Simulation summary

yttrium(III) oxide (Y2O3) [R-3c] by DFT (r2SCAN) → bulk elastic modulus 148 GPa [experiment: Y2O3 (Ia-3): bulk modulus 148.9 GPa (polycrystal, 99.7% dense, ultrasonic)]
Dion–Jacobson rubidium calcium tantalate by DFT (r2SCAN) → bulk elastic modulus 103 GPa
Cs2Li2HfSe4 [C222] by r²SCAN+rVV10 → bulk elastic modulus 19 GPa
Sc2Mg2Hf [R-3m] by DFT (r2SCAN) → bulk elastic modulus 55 GPa
cubic antiperovskite Mn3InN by DFT (r2SCAN) → bulk elastic modulus 103 GPa
Mn3Pt [P-4m2] by DFT (r2SCAN) → bulk elastic modulus 122 GPa [experiment: Mn3Pt (Pm-3m): bulk modulus 111 GPa]
Mg2GaPN4 [Pmn21] by DFT (r2SCAN) → bulk elastic modulus 171 GPa
GdHfN2 [R-3m] by DFT (r2SCAN) → bulk elastic modulus 217 GPa